Computed values

We ran LDA on the (100) surface of NbAs2 (space group C2/m) (12.3 Å film) and found that its WF is 4.94 eV.

We ran GFN1-xTB (tight binding) on a neutral H interstitial defect (H_i) in ordered Ge0.3Si0.7 (space group P1) (supercell of 30 atoms) and found that its calculated largest energy gap near the Fermi level is 0.405 eV and its calculated energy gap between occupied and unoccupied states is 0.000 eV. Measurements on Ge0.3Si0.7 (alloy, amorphous) find an optical gap of 1.5 eV (film, hydrogenated (a-SiGe:H), Tauc plot).

When the (010) surface of orthorhombic CsPbBr3 (space group Pnma) (6.8 Å film) is calculated with PBEsol, the E_vac − E_VBM is 5.85 eV. As measured, CsPbBr3 (Pnma) has an ionisation energy of 5.8 eV (film).

When a (10-10) slab of PdNiSi (space group P-62m) (t_film = 16.0 Å) is calculated with CHGNet 0.3.0 (machine-learned potential), the surface energy γ is 1.01 J/m².